Computed values

crystal; space group; case; functional; energy of formation [eV/atom]; observed
Mn2CrWO6; P1; -; r²SCAN+U; -2.14; -
tetragonal Cs5InTe4; #111; -; r²SCAN+rVV10; -0.86; -
hexagonal Hf2CuSi3; #194; -; r2SCAN; -0.39; -
monoclinic K2Nb4O11; #15; -; r2SCAN; -2.84; -
triclinic AgAuCF6; #2; -; r²SCAN+rVV10; -1.54; -
rhombohedral Ru3Pt3Ga; #166; non-spin-polarized; r2SCAN; -0.19; -
FeTe4; P21/c; no spin; r²SCAN+rVV10; 0.04; -
FeB2; Pnma; -; r2SCAN; -0.14; -
tetragonal Y2IrO5; #115; -; r2SCAN; -2.71; -
monoclinic TcPd5; #12; -; r2SCAN; 0.04; -
tetragonal FeAu3As; #139; -; r²SCAN+rVV10; 0.12; -
L21 Co2FeGa; -; -; r2SCAN; -0.25; formation enthalpy = -103.2 kJ/mol, or -0.2674 eV/atom (powder, 298 K, high-temperature direct synthesis calorimetry)